AuLuGe (P63mc, no. 186) by r2SCAN meta-GGA -> ΔHf -0.83 eV/atom
zinc-blende ZnSe (F-43m, no. 216), -1.2% uniaxial strain along [110] by MACE-MPA-0 (machine-learned potential) -> strain-induced change in total energy 0.788 meV per atom, longitudinal stress in uniaxial tension (+) or compression (−) -0.891 GPa
Ga4NP3 (R3m) by GGA-PBE -> cell volume per atom 18.6 Å³ per atom
SnCuPd2 (P-6m2, no. 187), on the lattice of Au2CuSn by GGA-PBE -> average DOS within approximately ±0.2 eV of the Fermi level 0.555 states/eV per atom, average band velocity magnitude at EF 5.387 10⁵ m/s
AlScYN3 (Cm, no. 8), +1% uniaxial strain along [010] by r2SCAN meta-GGA -> cell volume per atom 11.5 Å³ per atom
NbTaZr2S4Se4, two-dimensional crystal, -0.75% biaxial strain in its plane by r2SCAN meta-GGA (remark: doubtful) -> average DOS within approximately ±0.2 eV of the Fermi level 0.443 states/eV per atom
Bi2SbGaTe6 (Cm, no. 8), +0.5% biaxial strain in the (100) plane by rev-vdW-DF2 -> cell volume per atom 32.7 Å³ per atom
Ni2CoB3 (Cmcm, no. 63) by MACE-MPA-0 (machine-learned potential) -> cell volume per atom 7.9 Å³ per atom
NiBrI (R3m, no. 160), +3% biaxial strain in the (0001) plane, other dimensions held by PBE+D3(BJ) -> magnetic moment per atom 0.00 μB/atom
Ti2CuNiAl8 (P4/mmm) by SevenNet-l3i5 (machine-learned potential) -> bulk elastic modulus 97 GPa
Mg2AsI (R3m, no. 160), at 2 GPa by PET-OMat-S (machine-learned potential) -> cell volume per atom 30.1 Å³ per atom
ZnMg3SeTe3 (R3m, no. 160) by PET-MAD-S 1.6 (machine-learned potential) -> ΔHf -1.03 eV/atom
ZnCdO2 (P3m1, no. 156), +2.4% biaxial strain in the (0001) plane, other dimensions held by GGA-PBE (remark: doubtful: the gap is so narrow that the bands may be crossed or inverted) -> theoretical lowest direct band-gap energy E_dir 0.110 eV
double perovskite InAgCs2Br6, at 3 GPa by GGA-PBEsol -> cell parameter a 10.62 Å, density 5.370 g/cm³, average distance from each atom to its closest neighbor 2.865 Å, minimum distance from Cs to its nearest neighbors 3.754 Å, longest Cs–neighbour distance in the first coordination sphere 3.754 Å, dilatation ΔV/V -7.931 %; vs experiment: InAgCs2Br6 (cubic double perovskite, Fm-3m) at ambient pressure: a = 11 Å (powder, XRD)
Ru4GeP (P4mm) by r2SCAN meta-GGA -> cell volume per atom 14.1 Å³ per atom
PdO8ICl (R3, no. 146) by r²SCAN+rVV10 -> theoretical band gap 0.00 eV
Ti (P6/mmm), +3% biaxial strain in the (10-10) plane by GFN1-xTB (tight binding) (remark: without LO-TO splitting) -> maximum zone-center phonon frequency (no LO-TO splitting) 280 cm⁻¹
Mo2HfN3 (Immm, no. 71) by GGA-PBE -> ΔHf -0.74 eV/atom
Sn8CuAu (C222, no. 21), -2% uniaxial strain along [100] by GGA-PBEsol (remark: doubtful: the k-mesh, or the interpolation on it, may be too coarse) -> average Poisson strain 0.790 %
MnZn (Pm-3m) by GGA-PBEsol -> magnetic moment per atom 1.39 μB/atom
GeSiO4 (C2), at 6 GPa by DFT-LDA -> CBM effective mass 0.53 m0
HgBe3S2Te2 (P3m1) by PET-OMat-S (machine-learned potential) (remark: without LO-TO splitting) -> maximum zone-center phonon frequency (no LO-TO splitting) 598 cm⁻¹
Pb4Se3Te (C2/m, no. 12), +1.5% biaxial strain in the (100) plane by GFN1-xTB (tight binding) -> strain-induced change in total energy 3.137 meV per atom, average in-plane stress (tensile positive) 1.235 GPa
Si5C (I-4m2, no. 119), +1% uniaxial strain along [001] by revTPSS -> theoretical band gap 0.00 eV